When orthorhombic Cl3 Hf1 I3 Rb2 [Fmm2, No. 42] is calculated with WC (remark: doubtful: it includes the strain energy of another functional's geometry), the formation energy referenced to the Fm-3m phases of Rb2HfCl6 and Rb2HfI6 is 10.60 meV atom⁻¹.
We ran HSE06 on trigonal Cd1 H2 Sn1 Sr1(11-20) surface [P3m1, No. 156] (7.1 Å thick film) and found that its computed direct band gap is 1.110 eV.
When a sheet of Ga2TeSe [R3m] (1 layer) is calculated with rSCAN (remark: doubtful: it includes the strain energy of another functional's geometry), the heat of formation is -0.5 eV atom⁻¹.
When the (11-20) surface of GaAlNP [P3m1] (7.1 Å film) is calculated with LDA, the ionization energy is 5.6 eV.
We ran PBEsol on chalcopyrite CuInS2 [I-42d] and found that its heat of formation is -0.5 eV atom⁻¹. Experimentally, it has a formation enthalpy of -221.7 kJ/mol, or -0.5744 eV/atom.
We ran PBE on a film, in (010) orientation, of calcium difluoride (CaF2) (about 8 Å thick, with hydrogen in place of the outermost fluorine) and found that its conduction band minimum below the vacuum level is 2.2 eV.
When cubic Li15 Si4 [I-43d, No. 220] is calculated with PBEsol, the lattice parameter a is 10.59 Å. Experiment gives it a = 10.687 Å (298 K, diffraction).
We ran MACE-MPA-0+D3(BJ) (machine-learned potential) on substitutional Au on the Cd site (next to 1 S and 3 Se) in trigonal Cd4 S2 Se1 Te1 [P3m1, No. 156] (1/16 substitution) and found that its substitution energy is 1.7 eV.